DFT results

We ran DFT-r2SCAN on CuGePS (space group R3m) (cell parameters taken from CuGePSe) and found that its average nearest-neighbor distance is 2.263 Å and its mean bond length between the S site and its 4 nearest neighbours is 2.334 Å.

We ran DD-RSH-CAM on YBiV2O8 (yttrium bismuth vanadium oxide) (space group I-4m2) and found that its computed band-gap energy is 5.1 eV. Measurements on Bi0.5Y0.5VO4 (alloy, I41/amd) find a band gap of 2.7 eV (diffuse reflectance onset).

When Na2SiSeO6 (space group R3) (biaxially strained by +1.5% in the (11-20) plane) is calculated with r²SCAN0, the cell volume per atom is 10 Å³/atom.

When LiH2I (space group P21/m) is calculated with r²SCAN+D3(BJ) (remark: doubtful), the computed band-gap energy is 5.2 eV.

We ran SOGGA on GaIn4As3Sb2 (space group R3m) (biaxially strained by +1.5% in the (11-20) plane) and found that its computed band-gap energy is 0.0 eV.

We ran DFT-PBEsol on 2H-CuScO2 (space group P63/mmc) (uniaxial [1-100] strain of -3%) and found that its static relative permittivity is 13.

When rutile-type RuO2 (under +1.8% shear between [110] and [001]) is calculated with DFT-PBEsol, the Drude plasma energy ħω_p averaged over directions is 3.620 eV, the ρ × λ (directional average) is 11.91 10⁻¹⁶ Ω m², the strain energy per atom is 1.195 meV/atom and the shearing stress (τ) is 2.077 GPa. As measured, unstrained RuO2 (P42/mnm) has a plasma energy of 5.22 eV (Drude term of Drude-Lorentz fit, bulk).

We ran DFT (LDA) on Sc2Ti4C3 (scandium titanium carbide) (space group C2/m) and found that its DOS within ~0.2 eV of EF is 0.670 states/eV per atom.

We ran DD-r²SCANH on YAgSe2 (yttrium silver selenide) (space group P-421m) and found that its computed lowest direct bandgap is 2.091 eV.

We ran DFT (LDA) on BaCa3Pd intermetallic (space group I4mm) and found that its computed band-gap energy is 0.0 eV.

When BaPt5 (space group P6/mmm) is calculated with HSEsol+SOC, the cell volume per atom is 19 Å³/atom.

We ran DFT-PBEsol on Fr3TeSe (space group P-6) and found that its reciprocal of the direction-averaged inverse hole effective mass is 1.032 m_0, its Voigt–Reuss–Hill shear modulus is 6.12 GPa, its aggregate Young's modulus Y (VRH) is 15.91 GPa, its elastic constant C11 is 20.89 GPa, its elastic constant C12 is 10.55 GPa and its elastic constant C13 is 9.56 GPa.